Computed values

When Ni3Pt2Mn (Pmmm, no. 47) (under 4 GPa) is calculated with DFT-LDA, the electronic density of states near the Fermi level (within about 0.2 eV) is 1.706 states/eV per atom, the spin polarisation in the vicinity of the Fermi level is 9.33 % and the largest on-site spin moment is 2.947 μB. We ran r2SCAN meta-GGA on CaB4O7 (Cmcm, no. 63) and found that its average volume per atom is 8.3 A^3/atom. When IrU (P21/c, no. 14) (uniaxially strained by +3% along [010]) is calculated with DFT (PBEsol), the electronic density of states near the Fermi level (within about 0.4 eV) is 2.465 states/eV per atom, the spin polarisation in the vicinity of the Fermi level is 44.37 %, the largest on-site spin moment is 1.226 μB, the energy difference ΔE with respect to the unstrained lattice is 3.098 meV atom⁻¹ and the σ (uniaxial, tension positive) is 1.821 GPa. Measurements on unstrained IrU (P21/c) find an ordered moment of 0.6 μB (for U). When Ga3PdAgRhY3 (P-6, no. 174) (uniaxially strained by -0.75% along [11-20]) is calculated with CHGNet 0.3.0 (machine-learned potential), the average volume per atom is 20.4 A^3/atom. When In4CoRu3La2 (P-4m2, no. 115) is calculated with PET-OMat-S (machine-learned potential), the formation enthalpy is 0.01 eV atom⁻¹. We ran HSE06 hybrid DFT on Pt3V (P63/mmc, no. 194) (nonmagnetic calculation) and found that its average volume per atom is 14.5 A^3/atom. In experiments on Pt3V (Pm-3m), the volume is 14.59 Å³/atom (diffraction). We ran DFT (PBEsol) on RhCaO6Br (P312, no. 149) (+2.4% biaxial strain parallel to (0001)) and found that its average volume per atom is 12.8 A^3/atom. When SrNaSb (P63/mmc, no. 194) (uniaxially strained by +1% along [1-100]) is calculated with r2SCAN meta-GGA, the energy difference ΔE with respect to the unstrained lattice is 0.159 meV atom⁻¹ and the σ (uniaxial, tension positive) is 0.165 GPa.